* magnesium antimonide (Mg$_{20}$Sb$_{13}$) (P-1): r2SCAN+rVV10 energy of formation -0.42 eV/atom
* Sr$_2$Si$_3$O$_8$ (P2$_1$/c): HSE06 energy of formation -3.06 eV/atom
* TiSi$_2$O$_6$ (P6/mcc): HSE06 energy of formation -2.96 eV/atom
* yttrium scandium oxide (Y$_3$ScO$_6$) (Ia-3): r²SCAN energy of formation -3.84 eV/atom
* strontium iron germanide (SrFeGe$_2$) (P2$_1$/m): r²SCAN energy of formation -0.32 eV/atom
* I<sub>4</sub>K<sub>6</sub>Pd (R-3c): r2SCAN+rVV10 energy of formation -1.13 eV/atom
* scandium palladium tin silicide (Sc$_7$Pd$_{40}$Sn$_8$Si) (I4/mmm): r²SCAN energy of formation -0.67 eV/atom
* MoSeBr (F-43m): r2SCAN+rVV10 energy of formation -0.76 eV/atom
* magnesium cadmium sulfide (Mg$_2$CdS$_3$) (Cmc2$_1$): HSE06 energy of formation -1.31 eV/atom
* CaGe$_4$O$_9$ (C2): r²SCAN energy of formation -2.04 eV/atom
* byströmite (magnesium antimonate): r2SCAN+rVV10 energy of formation -2.02 eV/atom; vs expt.: formation enthalpy -1743 kJ/mol (bystromite (tetragonal), powder, 298.15 K, high-temperature oxide melt solution calorimetry)
* ordered In$_{0.5}$Al$_{0.5}$P (Pmn2$_1$): HSE06 energy of formation -0.53 eV/atom
* thallium telluride (TlTe$_2$) (Pnnm): r2SCAN+rVV10 energy of formation -0.07 eV/atom
* Y5Ge4Se14 (P1): r2SCAN+rVV10 energy of formation -1.29 eV/atom
* intermetallic Ir$_2$Ga (Pmma): r²SCAN energy of formation -0.25 eV/atom
* cobalt monogermanide (P-62m), ISPIN = 1: r²SCAN energy of formation -0.07 eV/atom
* Be$_2$Si$_2$SbAs$_3$ (P1): r²SCAN energy of formation -0.19 eV/atom
* copper molybdenum telluride (Cu$_2$MoTe$_4$) (I-42m): r2SCAN+rVV10 energy of formation -0.12 eV/atom
* calcium magnesium cobalt oxide (CaMg$_{14}$CoO$_{16}$) (Pmmm): r2SCAN+U energy of formation -2.91 eV/atom
* Ca$_2$BN$_2$H (P4/nmm): r²SCAN energy of formation -1.11 eV/atom
* strontium ruthenium oxide (Sr$_4$Ru$_4$O$_{11}$) (Pm): r²SCAN energy of formation -1.95 eV/atom
* YBi2ScO8 (C2/c): r²SCAN energy of formation -2.17 eV/atom
* C54 TiSi2 (Fddd): PBEsol energy of formation -0.67 eV/atom; vs expt.: formation enthalpy -171 kJ/mol (solute-solvent drop calorimetry)
* Hf$_4$AsN$_4$Te (P2/m): r²SCAN energy of formation -1.58 eV/atom
* lanthanum bismuth oxide (LaBiO$_4$) (P2$_1$/c): r²SCAN energy of formation -2.17 eV/atom
* magnesium nickel silicide (MgNi$_2$Si$_2$) (I4/mmm): r²SCAN energy of formation -0.40 eV/atom
* thallium aluminum sulfide (TlAl$_2$S$_3$) (P-3m1): r²SCAN energy of formation -0.97 eV/atom
* calcium protactinium nitride (Ca$_2$PaN$_3$) (C2/m): r²SCAN energy of formation -1.68 eV/atom
* Ta4C3 (P63/mmc): r²SCAN energy of formation -0.68 eV/atom
* BaPbAl$_4$O$_2$(BO$_3$)$_4$ (R-3): r²SCAN energy of formation -2.86 eV/atom
* barium copper sulfide (Ba$_2$CuS$_3$) (Immm): r2SCAN+rVV10 energy of formation -1.69 eV/atom
* BaCaAl$_4$Si$_4$O$_{16}$ (P-1): r²SCAN energy of formation -3.24 eV/atom